DFT results

When A15 Nb₃Si is calculated with DFT-r2SCAN, the average volume per atom is 16.5 Å³/atom. Experiment gives Nb3Si (Pm-3m) a volume of 18.79 Å³/atom (diffraction).
When In2GaAl4P7 (Imm2) is calculated with GFN1-xTB (tight binding), the average volume per atom is 22.8 Å³/atom.
When siderite (iron carbonate) ((11-20) biaxial strain, ε = -2%) is calculated with DFT-PBEsol, the average volume per atom is 9.2 Å³/atom. In the lab, unstrained FeCO3 (R-3c) shows a volume of 9.75 Å³/atom (diffraction).
We ran DFT (LDA) on rock-salt magnesium sulfide (Fm-3m) and found that its average volume per atom is 17.2 Å³/atom. When it is measured, the volume is 17.61 Å³/atom (diffraction).
When rhombohedral lithium metaphosphate (LiPO₃) (R3m) is calculated with PBE+D3(BJ), the average volume per atom is 15.6 Å³/atom. Measurements on LiPO3 (P21/c) find a volume of 11.91 Å³/atom (diffraction).
We ran DFT-PBEsol on monoclinic Au₂CuSn (C2/m) (at a pressure of 0.5 GPa) and found that its average volume per atom is 17.3 Å³/atom.
When orthorhombic Ge₇Sn (Amm2) is calculated with DFT-r2SCAN, the average volume per atom is 24.4 Å³/atom.
When wurtzite beryllium selenide is calculated with revPBE+D3(BJ), the average volume per atom is 16.4 Å³/atom.
We ran CHGNet 0.3.0 (machine-learned potential) on chalcopyrite zinc germanium phosphide (I-42d) and found that its average volume per atom is 20.7 Å³/atom. In the lab, it shows a volume of 20.05 Å³/atom (diffraction).
We ran DFT-PBE on Ga4C (R-3m) (-1% biaxial strain in the (0001) plane) and found that its average volume per atom is 19.6 Å³/atom.
We ran SevenNet-0 (machine-learned potential) on rutile-type silica and found that its average volume per atom is 8.0 Å³/atom. Experimentally, it has a volume of 7.75 Å³/atom (diffraction).
We ran PET-OMat-S (machine-learned potential) on tetragonal LaInN₂ (P4/mmm) and found that its average volume per atom is 16.3 Å³/atom.